First-principles data

In3AlN3P (P3m1) was studied in DFT-LDA, where its average DOS within approximately ±0.2 eV of the Fermi level equals 0.090 states/eV per atom.

Within GGA-PBEsol, trigonal rubidium mercury indium fluoride (RbHgInF<sub>6</sub>) (P312, #149) (remark: without LO-TO splitting) is found to have a top zone-centre optical mode of 455 cm⁻¹.

tetragonal Na<sub>2</sub>Mg<sub>2</sub>PBi (P4mm, #99) was studied in B3PW91, where its computed lowest direct bandgap equals 1.516 eV.

monoclinic Ta<sub>3</sub>W<sub>2</sub>Mo intermetallic (P2/m, #10) was studied in EAM (force field) (remark: without LO-TO splitting), where its top zone-centre optical mode equals 234 cm⁻¹.

Ba4CaBi2O2 (P4/mmm) was studied in r²SCAN, where its hole effective mass (harmonic mean over directions) equals 0.144 m₀, its highest zone-center phonon frequency of the computed cell equals 411.5 cm⁻¹ and its mixing energy relative to Ba<sub>5</sub>Bi<sub>2</sub>O<sub>2</sub> and Ca<sub>5</sub>Bi<sub>2</sub>O<sub>2</sub> in the P4/mmm structure equals -13.11 meV atom⁻¹.

Experimentally, CaAuLi (Pnma) has a band gap of 0 eV (metallic, no gap). monoclinic CaAuLi intermetallic (Cm, #8) was studied in HSE, where its computed bandgap energy equals 0.00 eV.

orthorhombic Au<sub>3</sub>Pd<sub>2</sub> intermetallic (Immm, #71) was studied in GGA-PBEsol, where its crystallographic density D<sub>x</sub> equals 16.72 g/cm³, its mean NN distance equals 2.807 Å, its lattice constant a equals 2.875 Å, its lattice parameter b equals 3.929 Å, its c lattice constant equals 14.13 Å and its average distance from the Pd site to its 14 nearest neighbors equals 2.982 Å.

When unstrained Sc2Si2O7 (C2/m) is measured, the volume is 11.47 Å³/atom (diffraction). Within MACE-MPA-0 (machine-learned potential), pyrochlore-type Sc<sub>2</sub>Si<sub>2</sub>O<sub>7</sub> (-2% (111) biaxial strain) is found to have a V/N of 9.2 Å³ per atom.